DFT results

Q: What does r2SCAN meta-GGA give for Al6Sb4O15 in P3?
A: The shear modulus is 31 GPa and the Young's modulus (Y) is 75 GPa.

Q: What does r²SCAN+U give for hexagonal PbCoGeO$_4$ in P6$_3$?
A: The shear modulus is 23 GPa and the Young's modulus (Y) is 59 GPa.

Task: estimate the r2SCAN meta-GGA result for monoclinic ZnTiWO$_6$ in P2$_1$.
Answer: shear modulus 36 GPa and Young's modulus (Y) 95 GPa

Q: What does r2SCAN meta-GGA give for monoclinic Cs$_4$AgPO$_4$ in P2$_1$/c?
A: The shear modulus is 9 GPa and the Young's modulus (Y) is 24 GPa.

Task: estimate the r2SCAN meta-GGA result for hexagonal Ge$_2$MoN$_4$ in P6$_3$/mmc.
Answer: shear modulus 72 GPa and Young's modulus (Y) 174 GPa

As measured, CrTaO4 (alloy, P42/mnm) has a shear modulus of 107 GPa and a Young's modulus of 268 GPa.
Q: What does r2SCAN meta-GGA give for monoclinic chromium tantalate in P2/c?
A: The shear modulus is 100 GPa and the Young's modulus (Y) is 262 GPa.

Q: What does r²SCAN+rVV10 give for trigonal BaSn$_2$TeSe$_2$ in P$\bar{3}$m1?
A: The shear modulus is 25 GPa and the Young's modulus (Y) is 64 GPa.

Task: estimate the r2SCAN meta-GGA result for orthorhombic Ag$_2$Au$_4$Bi in Cmcm.
Answer: shear modulus 20 GPa and Young's modulus (Y) 56 GPa

Q: What does r2SCAN meta-GGA give for SrPt2AuB in P4mm?
A: The shear modulus is 54 GPa and the Young's modulus (Y) is 143 GPa.

Q: What does r²SCAN+rVV10 give for orthorhombic Cs$_3$WSbTe$_3$ in Pnma?
A: The shear modulus is 5 GPa and the Young's modulus (Y) is 14 GPa.

Experiment gives ThB4 (P4/mbm) a Young's modulus of 148 GPa (ThB4 type).
Q: What does r2SCAN meta-GGA give for tetragonal thorium tetraboride in P4/mbm?
A: The shear modulus is 187 GPa and the Young's modulus (Y) is 431 GPa.

Q: What does r2SCAN meta-GGA give for rhombohedral TlPb$_6$MnFeSi$_6$O$_{21}$ in R$\bar{3}$?
A: The shear modulus is 31 GPa and the Young's modulus (Y) is 78 GPa.

Q: What does r²SCAN+rVV10 give for hexagonal praseodymium oxysulfide in P6$_3$/mmc?
A: The shear modulus is 55 GPa and the Young's modulus (Y) is 142 GPa.

Q: What does r2SCAN meta-GGA give for tetragonal Sc$_4$Ru$_3$In in P4/mmm?
A: The shear modulus is 55 GPa and the Young's modulus (Y) is 143 GPa.

Q: What does r2SCAN meta-GGA give for V5Ge3 in P63/mcm?
A: The shear modulus is 89 GPa and the Young's modulus (Y) is 216 GPa.

Q: What does r²SCAN+U+rVV10 give for TiV2O7 in Pa-3?
A: The shear modulus is 35 GPa and the Young's modulus (Y) is 88 GPa.